Simulation summary

Q: What does r2SCAN give for monoclinic NaGe2 (space group C2/m)?
A: The ΔEf is -0.08 eV atom⁻¹.

Task: estimate the r2SCAN result for tetragonal Ca3CsO (space group P4mm).
Answer: atomic volume 44.5 Å3/atom

Q: What does r2SCAN+rVV10 give for triclinic W8Bi15LaO48 (space group P1)?
A: The mass density is 9.48 g/cm³, the ΔE vs. competing phases is 2 meV per atom and the E_coh is 5.41 eV atom⁻¹.

Task: estimate the r2SCAN+rVV10 result for a (10-1) slab of monoclinic GaCo4GeAs2 (space group Pm).
Answer: surface formation energy 1.85 J/m2

Task: estimate the r2SCAN result for hexagonal Al3V3B12H (space group P-62m) (spin polarisation off).
Answer: ΔEf -0.26 eV atom⁻¹

Q: What does r2SCAN+rVV10 give for R-MnO2?
A: The atomic volume is 9.7 Å3/atom.
Measurements on it find a volume of 9.96 Å³/atom (diffraction).

Q: What does r2SCAN give for rhombohedral Mo6Mg3BaO16 (space group R-3m)?
A: The mass density is 5.03 g/cm³ and the E_coh is 5.62 eV atom⁻¹.

Q: What does DD-r2SCANH with spin-orbit coupling give for PbO (space group P213)?
A: The theoretical E_gap is 3.42 eV.
Experimentally, PbO (α-PbO litharge, tetragonal, P4/nmm) has a band gap of 1.92 eV.